Simulation summary

CoRhRuTa in Pmmm, No. 47 (+3% [010] uniaxial strain) was studied in PBEsol, where its volume per atom equals 13.6 Å3/atom.
AgPt2Ti in P4/mmm, No. 123 was studied in PBE, where its volume per atom equals 15.9 Å3/atom.
Within PET-OMat-S (machine-learned potential), CoLa2O6Si in P4/mmm, No. 123 is found to have a volume per atom of 11.2 Å3/atom.
Nb4TiN5 in I4/mmm was studied in MACE-MPA-0 (machine-learned potential), where its volume per atom equals 10.7 Å3/atom.
Within LDA, GeSi7 in R3m (+1% biaxial strain in the (0001) plane) is found to have a volume per atom of 20.4 Å3/atom.
ordered AlSe0.75S0.25 in P3m1, No. 156 (-1.5% (0001) biaxial strain) was studied in PBE+D3(BJ), where its volume per atom equals 23.2 Å3/atom.
ordered W0.8Mo0.2C in Cm, No. 8 (at 20 GPa) was studied in PET-MAD-S 1.6 (machine-learned potential), where its volume per atom equals 9.9 Å3/atom.
Within PBE+U, Cu5F8Ni in R-3m, No. 166 is found to have a volume per atom of 13.0 Å3/atom.
MgB2TiO6 in R-3 was studied in SevenNet-0 (machine-learned potential), where its volume per atom equals 9.4 Å3/atom.
Within rVV10, FeNi in R-3m is found to have a volume per atom of 11.5 Å3/atom. Experimentally, FeNi (P4/mmm) has a volume of 11.49 Å³/atom (diffraction).
CoIr2Ni5Si8 in Pm was studied in PET-OMat-S (machine-learned potential), where its volume per atom equals 12.8 Å3/atom.
Within PBEsol, AlGa2O6Sc in R3, No. 146 is found to have a volume per atom of 9.9 Å3/atom.
Within PET-OMat-S+D3(BJ) (machine-learned potential), Mg2N4SiSn in I-4, No. 82 (+1.5% [100] uniaxial strain) is found to have a volume per atom of 12.3 Å3/atom.
Within GFN1-xTB (tight binding), ordered Si0.5Ge0.5 in P-6m2, No. 187 is found to have a volume per atom of 23.2 Å3/atom.
B2BaS4 in Cc, No. 9 (+1.2% (100) biaxial strain) was studied in MACE-MPA-0 (machine-learned potential), where its volume per atom equals 22.8 Å3/atom. As measured, unstrained B2BaS4 (Cc) has a volume of 20.99 Å³/atom (diffraction).
AlCs3F6 in Fm-3m, No. 225 was studied in PBE, where its volume per atom equals 20.9 Å3/atom. In experiments on it, the volume is 20.26 Å³/atom (diffraction).
Within MACE-MPA-0 (machine-learned potential), Pt2PdNiSi4 in Pm (-0.75% biaxial strain in the (001) plane) is found to have a volume per atom of 14.2 Å3/atom.
Within PBE, rock salt NTi is found to have a volume per atom of 9.6 Å3/atom. When it is measured, the volume is 9.51 Å³/atom (diffraction).
Within PBE, FeInO3 in R32, No. 155 (+3% [0001] uniaxial strain) is found to have a volume per atom of 11.9 Å3/atom. Measurements on unstrained FeInO3 (P63/mmc) find a volume of 11.67 Å³/atom (296 K, diffraction).
Within PBE, Bi4O12Ti3 in C2/m, No. 12 (at 12 GPa) is found to have a volume per atom of 12.0 Å3/atom. Experiment gives Bi4O12Ti3 (Fmmm) at ambient pressure a volume of 12.97 Å³/atom (diffraction).
ordered InP0.5Sb0.5 in P3m1, No. 156 (ordered P3m1 structure with 38% unlike-atom pairs) was studied in PBE, where its volume per atom equals 31.3 Å3/atom.
Ca2CrO4 in I4/mmm, No. 139 (+1.5% (001) biaxial strain) was studied in MACE-MPA-0 (machine-learned potential), where its volume per atom equals 12.4 Å3/atom.
Bi2RuAlO6 in P4/mmm (at 8 GPa) was studied in PBE, where its volume per atom equals 11.4 Å3/atom.
Co2O6SrZr in P4/mmm, No. 123 (at 6 GPa) was studied in PBEsol, where its volume per atom equals 9.8 Å3/atom.